1. Sn2GeSi5 (space group R3m), +1% biaxial strain in the (100) plane: PET-OMat-S (machine-learned potential) volume 24.8 Å³/atom
2. In2GaAlO6 (space group R3): SevenNet-0 (machine-learned potential) elastic constant C44 61.64 GPa, Poisson's ratio (Hill average) 0.328, longitudinal speed of sound in a polycrystal 6.550 km/s, transverse speed of sound in a polycrystal 3.315 km/s, elastic Debye temperature 493.5 K
3. rutile-type ruthenium oxide, -3.6% biaxial (001) strain at constant perpendicular cell length: GFN1-xTB (tight binding) energy relative to the unstrained cell 34.49 meV/atom, mean in-plane stress, positive in tension -16.34 GPa
4. AlGa₂N₃ (space group P3m1, #156), [112̄0] axis strained uniaxially by +3%: CHGNet 0.3.0 (machine-learned potential) energy relative to the unstrained cell 4.673 meV/atom, uniaxial stress, positive in tension 4.412 GPa
5. ScGaO3 (space group P63/mmc): PBEsol electron effective mass 0.37 m_e
6. La2O2Te (space group I4/mmm), -1% biaxial strain in the (001) plane: PET-OMat-S (machine-learned potential) volume 22.4 Å³/atom [experiment: unstrained La2O2Te (I4/mmm): volume = 22.26 Å³/atom (diffraction)]
7. Sc2BN3 (space group I4/mmm): PBE bulk modulus 118 GPa
8. PtSe2, sheet, -0.5% uniaxial strain in its plane, at right angles to a shortest lattice vector: LDA (VWN) computed smallest direct gap 1.489 eV